Computed values

hafnium oxide(101) surface (P4₂/nmc, #137), 5.8 Å film / DFT (LDA) (remark: doubtful: it includes the strain energy of another functional's geometry) / surface energy per unit area 1.55 J m⁻²
Hf2VS6 (R-3), sheet, 1 layer / rVV10 / magnetic moment 0.11 Bohr magnetons per atom
YAuAgIn intermetallic (F4̄3m, #216), (110) face, 9.7 Å film / r2SCAN+rVV10 / work function φ 3.92 eV
Y₂Mo₂O₇ (yttrium molybdenum oxide) (Fd3̄m, #227), strontium incorporated on the yttrium sublattice, 1 in 8 / r2SCAN+D3(BJ)-ATM (remark: doubtful: it includes the strain energy of another functional's geometry) / substitution energy E_sub 1.50 eV
rocksalt gallium telluride (Fm3̄m, #225) / SCAN / DOS within ~0.2 eV of EF 0.389 states/eV per atom / mean carrier speed at the Fermi energy 11.79 10⁵ m/s
Ba₂PdSe (barium palladium selenide) (R3̄m, #166), (112̄0) face, 6.8 Å film / DFT-HSE06 / average nearest-neighbour interatomic distance 3.203 Å / film thickness t from the outermost nuclear positions 4.497 Å / shortest nearest-neighbor distance 3.194 Å
V5MnRu4 (P4/mmm) / DFT-PBEsol / incompressibility 274 GPa
La₂PtPd₃Al₄ intermetallic (P4̄m2, #115), gallium incorporated on the aluminum sublattice (site 2 of 3), 1 in 16 / DFT-HSE06 / DOS within ~0.4 eV of EF 0.600 states/eV per atom
CdAs2 (Pna21), (110) surface, 9.9 Å film / PBEsol+D3(BJ) (remark: doubtful: it includes the strain energy of another functional's geometry) / surface energy per unit area 0.65 J m⁻²
tetradymite-type Sb₂SeTe₂ (R3̄m, #166) / HSE06+D3 (remark: doubtful) / calculated widest band gap in the vicinity of the Fermi level 0.434 eV / calculated highest occupied to lowest unoccupied eigenvalue gap 0.434 eV; vs experimental value: band gap = 0.34 eV (296 K, optical transmission)
BiGe₂O₁₀Sb₃ (P1, #1) / DFT-HSE06 / calculated band gap 3.70 eV
Y6RuSb2 (P-62m), (10-10) surface, 21.1 Å film / HSE12s / calculated band gap 0.00 eV
SrMgPd₂ intermetallic (R3̄m, #166), (112̄0) face, 4.5 Å film / vdW-DF-C09 / work function φ 3.30 eV
D022 NbPd₃ (I4/mmm, #139), indium incorporated on the niobium sublattice, 1 in 9 / r2SCAN-L / DOS within ~0.4 eV of EF 0.506 states/eV per atom
RhAuIn₄ intermetallic (P4/mmm, #123), (101) face, 7.4 Å film / HSEsol (remark: doubtful) / DOS within ~0.2 eV of EF 0.403 states/eV per atom
InGaTe₃ (indium gallium telluride) (Cc, #9), (010) face, 12.8 Å film / DFT-PBEsol / valence band maximum below the vacuum level 5.20 eV
Zr₃IrGa₅ intermetallic (P31m, #157), tin incorporated on the gallium sublattice (12-fold site), 1 in 15 / DFT-PBEsol / substitution energy E_sub 0.85 eV
Ba2ZnBi2 (Ibam) / PET-MAD-S 1.6 (machine-learned potential) / volume per atom 38.1 A^3/atom; vs experimental value: volume = 36.96 Å³/atom (200 K, diffraction)
L12 CrPt₃ (Pm3̄m, #221) / DFT-PBEsol / a 3.861 Å; vs experimental value: a = 3.874 Å (quoted Cr-Cr distance along the cube edge)
ordered In₀.₆Al₀.₄P₀.₂Sb₀.₈ (R3m, #160) / HSE12s (remark: doubtful: the gap is so narrow that the bands may be inverted) / orientationally averaged effective hole mass (harmonic average) 0.114 m_0
Cu₄ZrSnS₆ (copper zirconium tin sulfide) (Cm, #8) / PET-MAD-S 1.6 (machine-learned potential) / elastic Debye temperature θD 259.1 K
GeSbTe3, sheet / HSE12 / DOS within ~0.4 eV of EF 0.382 states/eV per atom
Ba₂SrO₃ (barium strontium oxide) (Immm, #71), bromine incorporated on the oxygen sublattice (site 2 of 2), 6.67% Br / DFT-HSE06 / calculated widest band gap in the vicinity of the Fermi level 3.492 eV / calculated highest occupied to lowest unoccupied eigenvalue gap 0.000 eV
Pb₇Se₄Te₃ (Immm, #71) / DFT-HSE06 / calculated widest band gap in the vicinity of the Fermi level 0.887 eV / calculated highest occupied to lowest unoccupied eigenvalue gap 0.887 eV
HfNi₆Si₄ (hafnium nickel silicide) (P6̄m2, #187), neutral silicon monovacancy (9-fold site), 33-atom cell, from the pure elements / DFT-HSE06 (remark: doubtful: it includes the strain energy of another functional's geometry) / energy of formation 3.12 eV
AsGa₃InN₃(010) surface (Cm, #8), 7.0 Å film / HISS (remark: doubtful: it includes the strain energy of another functional's geometry) / surface energy per unit area 0.48 J m⁻²
LaRuSi2 (P21/m), (010) surface, 4.1 Å film / DFT-r2SCAN (remark: doubtful) / DOS within ~0.2 eV of EF 0.555 states/eV per atom
CaMg₈Cu₄ intermetallic (C2/m, #12), neutral magnesium monovacancy (12-fold site), 26-atom cell / DFT-r2SCAN / mean outward relaxation of the nearest neighbours around the defect -0.047 Å / largest displacement of a host atom 0.339 Å
Pt₂S₄Se₂Sn (P3m1, #156), neutral sulfur monovacancy (site 3 of 4), 36-atom cell / HISS / calculated widest band gap in the vicinity of the Fermi level 1.717 eV / calculated highest occupied to lowest unoccupied eigenvalue gap 1.717 eV
BaMn2Bi2 (I4/mmm), (100) surface, 6.8 Å film / DFT-r2SCAN (remark: not the ground state; doubtful) / spin polarisation near the Fermi level 57.78 %
BaCuSn₃ intermetallic (I4mm, #107), (100) face, 9.8 Å film / vdW-DF2 (remark: doubtful: it includes the strain energy of another functional's geometry) / surface energy per unit area 0.27 J m⁻²
Al3In5O12 (Imm2) / DFT-PBEsol / orientationally averaged effective hole mass (harmonic average) 2.102 m_0 / G_VRH 52.11 GPa / E_Hill 141.4 GPa / max. Γ phonon freq. (computed cell) 829.8 cm⁻¹ / isotropic Poisson ratio (VRH) 0.356 / polycrystalline longitudinal elastic wave velocity vl 6.232 km/s